r2SCAN+U run on Li2CoO3 in C2/c finished: volume per atom = 8.0 Å³/atom
DFT-HSE06 run on K2SrTa2O7 in I4/mmm, #139 finished: calculated energy gap = 3.61 eV [experimental value: band gap 3.8 eV (powder, diffuse reflectance)]